First-principles data

r²SCAN gives ordered NbMo0.5W0.5 (Ama2) a ρ of 11.30 g cm⁻³, a mean nearest-neighbour (NN) spacing of 2.640 Å, a lattice parameter along the a axis of 5.167 Å, a lattice parameter b of 7.271 Å, a c lattice constant of 7.286 Å and a mean nearest-neighbour (NN) distance of niobium for a coordination number of 14 of 2.995 Å.
GGA-PBEsol gives Cs2Hg3Hf2S8 (P-1) a Hill shear modulus of 7.86 GPa, an aggregate Young's modulus Y (VRH) of 20.36 GPa, a Poisson's ratio (Voigt–Reuss–Hill average) of 0.295, a polycrystalline P-wave velocity of 2.165 km s⁻¹ and a S-wave velocity of the polycrystalline material of 1.168 km s⁻¹.
DFT-LDA predicts that Sb3GaAlAs5 (Cm) has a volume per atom of 22.3 Å3/atom.
HSE gives Rb2LuGaCl6 (R-3) (remark: doubtful) a hole effective mass (harmonic mean over directions) of 0.931 m₀.
SCAN gives Cs2Rb2CdP2 (R-3m) a CBM effective mass of 0.30 m₀.
HISS gives ScLiSTe (P3m1) a C13 of 26.08 GPa, a C33 of 74.37 GPa, a C44 of 8.46 GPa and a Poisson's ratio (Voigt–Reuss–Hill average) of 0.328.
GGA-PBEsol gives lanthanum silver antimonide (LaAgSb) (P-6m2) a bulk modulus B0 of 74 GPa.
GGA-PBEsol gives ordered Mg0.75Zn0.25Te (I-42m) a volume per atom of 32.0 Å3/atom.
As measured, unstrained KNbO3 (P4mm) has a volume of 12.98 Å³/atom (diffraction). optB88-vdW predicts that potassium metaniobate (P4mm) (uniaxial strain ∥ [001]: -4.5%) has a volume per atom of 12.7 Å3/atom.
r²SCAN predicts that NaLiTe (P4/nmm) has a ρ of 3.491 g cm⁻³, a mean nearest-neighbour (NN) spacing of 2.919 Å, a lattice parameter along the a axis of 4.517 Å, a c lattice constant of 7.345 Å and a mean distance d_avg of the 9 nearest atoms from the Na site of 3.330 Å.
r2SCAN+D3(BJ) predicts that 2H-VS2 (P63/mmc) has a volume per atom of 17.5 Å3/atom.
r2SCAN+D3(BJ) predicts that GaAlSe2 (P-6m2) has a lowest zone-center optical phonon frequency (negative if imaginary) of 19.39 cm-1.
SCAN+rVV10 predicts that ZrSn2S5Se (Cm) has a volume per atom of 23.8 Å3/atom.
WC predicts that MnFe2Al3 intermetallic (P4/mmm) (pressure: 12 GPa) has a density of states N(E) averaged over approximately EF ± 0.2 eV of 0.901 states/eV per atom, a spin polarization around the Fermi energy of -69.52 % and a maximum spin magnetic moment on a single atom of 1.971 μ_B.
GGA-PBEsol gives Hg3STe2 (Imm2) a volume per atom of 31.2 Å3/atom.
HSE predicts that dizinc stannate (I-42d) has an E_form of -1.47 eV atom⁻¹.